DFT results

crystal	space group	case	experiment	functional	remark	result
monoclinic zirconium titanate	P2/c	+2.4% isotropic strain within the (001) plane	-	PET-OMat-S (machine-learned potential)	-	total energy per atom referenced to zero strain 11.41 meV per atom; mean in-plane stress (negative in compression) 5.830 GPa
NaAu4Bi2	R-3m	-	-	DFT (PBEsol)	-	electronic density of states near the Fermi level (within about 0.2 eV) 0.281 states/eV per atom
rutile titanium dioxide	-	+1% isotropic strain within the (001) plane	unstrained TiO2 (rutile, P42/mnm): highest zone-centre phonon = 826 cm⁻¹ (Raman)	DFT-LDA	without LO-TO splitting	highest Γ-point phonon frequency 806 cm^-1
hexagonal VNbTe$_4$	P$\bar{6}$m2	-	-	PBE+D3(BJ)	-	volume 25 Å³/atom
rhombohedral In$_2$PBr	R3m	-	-	GW (G₀W₀@PBEsol)	-	calculated lowest direct bandgap 1.737 eV
PbHfNP	-	sheet, in-plane ε$_{xx}$ = ε$_{yy}$ = +1.5%	-	DFT-LDA	doubtful	WF 4.9 eV
rhombohedral Ti$_2$NbTa$_2$C$_5$	R3m	-3% strain along [1$\bar{1}$00], no Poisson relaxation	-	DFT (PBEsol)	-	calculated band-gap energy 0.0 eV
cubic LiPtAuGa	F$\bar{4}$3m	-	-	DFT (PBEsol)	without LO-TO splitting	highest Γ-point phonon frequency 359 cm^-1
hexagonal WMoS$_2$Se$_2$	P$\bar{6}$m2	+2% [1$\bar{1}$00] uniaxial strain	-	GFN1-xTB (tight binding)	-	total energy per atom referenced to zero strain 3.421 meV per atom; tension-positive uniaxial stress 2.957 GPa
orthorhombic TaNbV$_2$N$_4$	Pmm2	-	-	DFT (PBE)	-	calculated band-gap energy 0.0 eV
hexagonal PbHgSSe	P6$_3$mc	-	-	rev-vdW-DF2	doubtful	m$_e$* 0.10 mₑ
monoclinic TiSe$_2$O$_6$	P2$_1$/c	+1.5% isotropic strain within the (100) plane	-	SevenNet-0 (machine-learned potential)	without LO-TO splitting	highest Γ-point phonon frequency 849 cm^-1
hexagonal ScNbInC	P6$_3$mc	-	-	DFT (PBE)	-	volume 17 Å³/atom
rock-salt hafnium nitride	-	-	-	PBE+SOC	-	electronic density of states near the Fermi level (within about 0.2 eV) 0.306 states/eV per atom; ⟨v$_F$⟩ 10.58 10⁵ m/s
trigonal SiGe	P3m1	-0.75% isotropic strain within the (0001) plane	-	r²SCAN0	-	calculated lowest direct bandgap 2.764 eV
orthorhombic PbAs$_2$S$_4$	Pnma	+0.75% isotropic strain within the (010) plane	PbAs2S4 (Pnma): a = 7.89, b = 4.19, c = 19.62 Å (diffraction, on the paper's own axes); unstrained PbAs2S4 (sartorite, P21/c): density = 5.05 g/cm³	DFT (PBE)	-	a-axis length 9.538 Å; unit-cell parameter b 3.751 Å; c-axis length 18.67 Å; ρ$_{calc}$ 4.825 g/cc; mean NN distance 2.422 Å; shortest S–neighbor distance in the first coordination shell 2.282 Å
epsilon-iron monosilicide	P2$_1$3	-2% [001] uniaxial strain	-	SevenNet-0 (machine-learned potential)	-	lowest q = 0 optical phonon frequency ν$_{opt}$ (minus sign if imaginary) 113.5 cm^-1
hexagonal LiZn$_2$	P6/mmm	-	-	DFT (PBEsol)	-	lowest q = 0 optical phonon frequency ν$_{opt}$ (minus sign if imaginary) -35.26 cm^-1
delta′-NbN	P63/mmc	-	-	DFT (r2SCAN)	without LO-TO splitting	highest Γ-point phonon frequency 665 cm^-1
tetragonal Ba$_3$Sn$_2$	P4$_3$2$_1$2	+1% [001] uniaxial strain	-	PBE0@PBE	-	calculated lowest direct bandgap 1.620 eV
monoclinic AlBNSb	Cm	-2.25% [010] uniaxial strain	-	DFT (r2SCAN)	-	maximum distance from Sb to its first-shell neighbors 2.258 Å; average strain perpendicular to the loading direction 0.706 %
trigonal Ta$_2$NbCrN$_4$	P3m1	-	-	AM05	doubtful	electronic density of states near the Fermi level (within about 0.2 eV) 0.534 states/eV per atom
orthorhombic LiNiF$_4$	Cmmm	-	-	DFT-LDA	-	largest local spin magnetic moment μ$_{spin}$ 0.768 μB
monoclinic Pt$_4$GeSi$_3$	Pm	-	-	rSCAN	-	electronic density of states near the Fermi level (within about 0.2 eV) 0.229 states/eV per atom
B1 zinc oxide	-	-	ZnO (P63mc): band gap = 3.3 eV (298 K)	PBE0@PBE	doubtful: the step to a band edge, which was taken from another method's bands, may not hold here	calculated band-gap energy 3.1 eV
tetragonal CoRuV$_4$	P4/mmm	-	-	DFT (PBEsol)	-	volume 15 Å³/atom
arsenic trisulfide	-	sheet	-	PBEsol+D3	-	IP 5.8 eV
rhombohedral scandium aluminate	R32	in the GaAlO$_3$ lattice	-	DFT (PBEsol)	-	hole conductivity effective mass (directional harmonic mean) 2.401 mₑ
orthorhombic bismuth selenochloride	Pnma	-	-	DFT (PBE)	-	maximum distance from Bi to its first-shell neighbors 3.024 Å
monoclinic CuCo$_6$Ni	Pm	-	-	PET-OMat-S (machine-learned potential)	-	arithmetic mean of the Voigt and Reuss shear moduli 85.06 GPa; aggregate Young's modulus Y (VRH) 220.6 GPa
KNbO3	P4mm	-	volume = 12.98 Å³/atom (diffraction)	DFT (PBE)	-	volume 14 Å³/atom
rhombohedral ZrTi$_4$Nb$_3$N$_8$	R3m	+3% strain along [0001], no Poisson relaxation	-	DFT-LDA	-	electronic density of states near the Fermi level (within about 0.4 eV) 0.413 states/eV per atom; total energy per atom referenced to zero strain 13.74 meV per atom; tension-positive uniaxial stress 14.37 GPa